Simulation summary

| Compound | Symmetry | Case | Theory | Remark | Result | measured |
|---|---|---|---|---|---|---|
| tetragonal Ti4Al5 | No. 139 | (110) surface, 12.2-Å-thick slab | HISS | - | calculated E_g 0.00 eV | - |
| VO | P4/nmm | (001) surface, 17.9 Å film | DFT-r2SCAN | - | work function 2.59 eV | - |
| K5RbAu2Br4 | C2 | - | DFT-r2SCAN | - | Debye temperature from elastic constants 141.5 K | - |
| cubic TaSi3Ge4 | No. 215 | - | SCAN | doubtful: it includes the strain energy of another functional's geometry | ΔE_mix vs. F-43m SiGe and F-43m TaGe 147.8 meV per atom | - |
| hexagonal Mn3Cu4Ge2 | No. 189 | As on the Ge site, 1/6 substitution | DFT (LDA) | - | electronic DOS in a window of about ±0.4 eV centered on the Fermi energy 0.667 states/eV per atom; spin polarization near E_F -33.91 %; largest atomic spin magnetic moment 2.942 μ_B | - |
| Y2C2Se | P-1 | O substituting for C (site 2 of 2), 1 in 12 | DFT-HSE06 | doubtful: the cell isn't fully relaxed | substitutional energy -2.98 eV | - |
| tetragonal La2Pd2Sn | No. 127 | (100) surface, 15.6-Å-thick slab | DFT-HSE06 | - | calculated E_g 0.00 eV | - |
| orthorhombic Mg4La2PdAu | No. 38 | Pt on the Au site, 1/4 substitution | HISS | - | electronic DOS in a window of about ±0.4 eV centered on the Fermi energy 0.462 states/eV per atom | - |
| Ti3IrCo2 | P-3m1 | - | DFT-PBEsol | - | cell volume per atom 13.5 Å^3/atom | - |
| monoclinic Mg4La6BC | No. 12 | - | DFT-r2SCAN | - | formation energy per atom -0.08 eV atom⁻¹ | - |
| KGaPo2 | I4/mcm | (101) surface, 8.2 Å film | DFT-HSE06 | - | surface energy 0.24 J/m2 | - |
| Ta3V4Sn | P4/mmm | - | DFT-r2SCAN | - | electronic DOS in a window of about ±0.4 eV centered on the Fermi energy 1.099 states/eV per atom | - |
| orthorhombic Sr2In3 | No. 43 | (100) surface, 11.3-Å-thick slab | DFT-r2SCAN | - | surface energy 0.69 J/m2 | - |
| monoclinic PdAu6In2 | No. 12 | - | optB88-vdW | doubtful: it includes the strain energy of another functional's geometry | formation energy per atom -0.15 eV atom⁻¹ | - |
| monoclinic MnFeB8 | No. 10 | - | DFT-HSE06 | - | electronic DOS in a window of about ±0.4 eV centered on the Fermi energy 0.113 states/eV per atom; spin polarization near E_F -27.46 %; polycrystalline shear modulus in the Voigt-Reuss-Hill approximation 255.6 GPa; VRH-averaged elastic modulus E 593.5 GPa; highest Γ-point phonon frequency of the simulation cell 983.7 cm⁻¹; largest atomic spin magnetic moment 0.858 μ_B | - |
| rhombohedral V2ZnN | No. 166 | neutral N vacancy defect, 28-atom supercell, referenced to the pure elements | r2SCAN+D3(BJ) | - | energy of formation 3.07 eV | - |
| orthorhombic MgAl2GeN4 | No. 38 | - | mTASK | - | strong-absorption onset (α = 10 μm⁻¹) 5.200 eV; optical reflectance for 589 nm light 11.76 %; optical constant n at 589 nm 2.044; k at 589 nm 0.009; optical constant n at 193 nm 2.393; k at 193 nm 0.307 | - |
| Ir2O2F3 | - | thin film exposing the (001) face, slab thickness of about 11 Å, indexed in the ordered cell, F atoms nearest the surface replaced with Cl | DFT-r2SCAN | doubtful: the cells may be in different spin or electronic states, so their differences needn't come from the stated change | electronic DOS in a window of about ±0.2 eV centered on the Fermi energy 0.323 states/eV per atom | - |
| orthorhombic Cs2NiPo2 | No. 71 | (100) surface, 7.9-Å-thick slab | r2SCAN+rVV10 | - | surface energy 0.48 J/m2 | - |
| Ba2MgMoO6 | Fm-3m | Au substituting for Mg, 1 in 4 | MGGAC | doubtful | calculated largest E_g near the Fermi energy 0.201 eV | undoped Ba2MgMoO6 (Fm-3m): band gap = 2.7 eV (powder, diffuse reflectance) |
| TiMoGe4 | F222 | (110) surface, 8.5 Å film | DFT-r2SCAN | - | surface energy 1.57 J/m2 | - |
| hexagonal Ba3In3Ga2 | No. 194 | neutral In antisite on the Ga site, 32-atom supercell, referenced to the pure elements | PET-OMat-S (machine-learned potential) | - | energy of formation -0.09 eV | - |
| trigonal In8N5As3 | No. 156 | neutral In vacancy defect (site 4 of 8), 48-atom host supercell | v2-sregTM | - | electronic DOS in a window of about ±0.4 eV centered on the Fermi energy 0.135 states/eV per atom | - |
| In2Al3GaTe5Se | Cm | - | rev-vdW-DF2 | - | m_e* 0.19 m_e | - |
| rhombohedral RhPt3Sb8 | No. 148 | - | OFR2 | doubtful | electronic DOS in a window of about ±0.4 eV centered on the Fermi energy 0.393 states/eV per atom | - |
| trigonal Sc2ZrN3 | No. 164 | - | PET-MAD-S 1.6 (machine-learned potential) | - | formation energy per atom -2.17 eV atom⁻¹ | - |
| Pt4Cu5Ge | P-1 | - | r2SCAN+D3(BJ) | - | electronic DOS in a window of about ±0.4 eV centered on the Fermi energy 0.314 states/eV per atom | - |
| MgIr2 | P63/mmc | - | DFT-PBEsol | - | electronic DOS in a window of about ±0.4 eV centered on the Fermi energy 0.732 states/eV per atom | - |
| monoclinic Cd4HgS3Te2 | No. 8 | neutral Hg antisite on the Te site (next to 2 Cd and 2 Hg), 30-atom supercell, referenced to the pure elements | rev-vdW-DF2 | doubtful: it includes the strain energy of another functional's geometry | energy of formation 1.34 eV | - |
| RuCoPbO6 | P312 | - | DFT-r2SCAN | - | electronic DOS in a window of about ±0.2 eV centered on the Fermi energy 0.280 states/eV per atom; spin polarization near E_F 79.27 %; largest atomic spin magnetic moment 1.000 μ_B | - |
| Ti2AlC MAX phase | No. 194 | Zn on the Ti site, 1/16 substitution | r2SCAN+rVV10 | - | electronic DOS in a window of about ±0.4 eV centered on the Fermi energy 0.431 states/eV per atom | - |
| monoclinic SnSSe | No. 12 | atomically thin sheet, 2L | r2SCAN+D3(BJ) | - | calculated E_g^dir 1.257 eV | - |